At the rVV10 level, CaGe3S4 (Pm) (-1.2% biaxial strain in the (010) plane) shows a first-shell Ge bond distance (max.) of 3.106 Å and a strain perpendicular to the (010) plane of 0.707 %.
At the PBEsol level, Al₂O₃ (#160) ((10-10)-plane biaxial strain: +2.4%, cell clamped out of plane) shows a strain energy of 15.00 meV/atom and an average in-plane stress (σ_xx + σ_yy)/2 (tensile > 0) of 10.50 GPa.
According to r2SCAN, CaMg3Au4 (P4/mmm) has a heat of formation of -0.6 eV/atom.
At the LDA level, CaTlSeBr (#160) (remark: without LO-TO splitting) shows a highest-frequency Γ mode without LO–TO splitting of 221 cm^-1.
According to r²SCAN+D3(BJ), Mg6ZnGa (Pm-3) has a DOS near E_F (about ±0.2 eV) of 0.294 states/eV per atom.
According to r2SCAN, Ta₂Mo₅ (#139) has a calculated density of 12.29 g/cm3, an average distance from each atom to its closest neighbor of 2.746 Å, an a-axis lattice constant of 3.182 Å, a cell parameter along the c axis of 22.46 Å and a mean radius of the first coordination shell around the molybdenum site of 2.895 Å.
According to HSE12s+SOC, TaNbTiSnS₈ (#2) has a calculated band-gap energy of 0.0 eV.
According to TASK, HgTe (#154) has a calculated band-gap energy of 1.4 eV. In experiments on HgTe (F-43m), the band gap is 0.0 eV (300 K).
At the PET-OMAD-S (machine-learned potential) level, Be3N2 (P63/mmc) shows a lowest optical phonon frequency at Γ (imaginary shown as negative) of 236.6 cm^-1.
At the PBEsol level, NbRu4Zn2Ge (P4/mmm) shows a DOS near E_F (about ±0.2 eV) of 0.800 states/eV per atom, an arithmetic mean of the Voigt and Reuss shear moduli of 99.75 GPa, an E_Hill of 262.8 GPa, a C11 of 384.6 GPa, a C12 of 136.9 GPa and a C13 of 193.4 GPa.
According to r2SCAN, NiCuZnAl (F-43m) (on the lattice of PdCuZnAl) has a magnetic moment per atom of 0.0 μ_B/atom.
According to PET-MAD-S 1.6 (machine-learned potential), PdSnF6 (R-3) (+1.5% biaxial strain in the (0001) plane) (remark: without LO-TO splitting) has a highest-frequency Γ mode without LO–TO splitting of 527 cm^-1.
At the PBEsol level, zircon (ZrSiO₄) shows an average volume per atom of 11 Å³/atom. Experimentally, it has a volume of 10.88 Å³/atom (diffraction).
According to HSE06, TeO₂ (#43) (P = 15 GPa) has a relative change in volume ΔV/V_0 of -21.84 %.
At the PET-OMAD-S (machine-learned potential) level, LiScPd₂ (#123) (remark: doubtful: the cell and its end members may not have kept one structure) shows an E_mix (ref. ScPd and LiPd, both Pm-3m) of -85.85 meV/atom.
According to PET-OMAD-S (machine-learned potential), Cd₂SiSeS₃ (#1) (in the unit cell of Hg₂SiSeS₃) has a lowest optical phonon frequency at Γ (imaginary shown as negative) of 61.22 cm^-1.
According to RS-DDH, InB₃N₄ (#215) (biaxial ε_∥ = +2%, (111) plane) has a calculated smallest direct gap of 4.659 eV.
According to HSE06, Hf₃TaN₃ (#160) has an average volume per atom of 13 Å³/atom.
At the r²SCAN+D3(BJ) level, TaIrAl (#107) shows a heat of formation of -0.7 eV/atom.
According to PBEsol, MgTiRhIn (F-43m) has a compression modulus of 131 GPa.
According to PBEsol, Al₂GeS (#122) (biaxial ε_∥ = -1.5%, (110) plane) has a lowest optical phonon frequency at Γ (imaginary shown as negative) of 83.02 cm^-1.
At the LDA level, ScPtAg (#107) shows a calculated band-gap energy of 0.0 eV.
According to PBEsol, Si₇C₅ (#157) has a Vickers hardness predicted by an empirical model of 21.61 GPa, an aggregate compressional wave velocity V_P of 11.11 km/s, a polycrystalline transverse sound velocity of 6.856 km/s and a Debye temperature from elastic constants of 992.7 K.
At the PBEsol level, Ga6PAs5 (C222) (remark: doubtful) shows an average high-frequency dielectric constant of 13.38, an average lattice thermal conductivity at room temperature of 28.49 W/m-K, an average κ_L at room temperature (isotopically pure) of 28.89 W/m-K and a n_∞ (orientational average) of 3.657.
At the PBEsol level, La4CuIn3 (Pmm2) (+0.5% uniaxial strain along [010]) (remark: without LO-TO splitting) shows a highest-frequency Γ mode without LO–TO splitting of 170 cm^-1.
According to evGW0@r²SCAN, Ga₂SeTe₂ (#9) has a calculated band-gap energy of 2.3 eV. Experiment gives Ga2SeTe2 (defect zincblende with ordered vacancy planes, F-43m) a band gap of 1.22 eV (optical transmission and reflectance).
According to r2SCAN, SrCa₅O₆ (#12) (biaxial ε_∥ = -0.5%, (001) plane) has an a-axis lattice constant of 5.924 Å, a unit-cell edge length b of 10.26 Å, a cell parameter along the c axis of 5.961 Å, a calculated density of 3.729 g/cm3, an average distance from each atom to its closest neighbor of 2.373 Å and a smallest first-neighbour distance of strontium of 2.488 Å.
According to MACE-MPA-0 (machine-learned potential), Cu2AlBiO6 (R3) has a heat of formation of -1.3 eV/atom.
According to HSE06, Ta₂BeCo₃ (#166) (in the unit cell of Ta₂BeNb₃) has a DOS near E_F (about ±0.2 eV) of 0.434 states/eV per atom, a spin polarization around the Fermi energy of -32.91 % and a maximum spin magnetic moment on a single atom of 2.270 Bohr magnetons.
At the MS-B86bl level, beta-MoGe2 (I4/mmm) (+4.5% shear strain between [001] and [100]) shows a DOS near E_F (about ±0.2 eV) of 0.192 states/eV per atom, an average band velocity magnitude at E_F of 4.149 10⁵ m/s, a strain energy of 16.61 meV/atom and a stress in shear of 7.493 GPa.
At the HSE12s level, dhcp Pd (-1.6% uniaxial strain parallel to [11-20]) (remark: without LO-TO splitting) shows a highest-frequency Γ mode without LO–TO splitting of 216 cm^-1.
At the SevenNet-l3i5 (machine-learned potential) level, MoCoAl₂ (#123) (remark: not the ground state; doubtful: it relaxed to a cell whose proportions differ from the given one's by over 8%) shows an arithmetic mean of the Voigt and Reuss shear moduli of 49.35 GPa, an E_Hill of 134.6 GPa, a C11 of 248.2 GPa, a C12 of 100.8 GPa, a C13 of 157.2 GPa and a C33 of 167.2 GPa.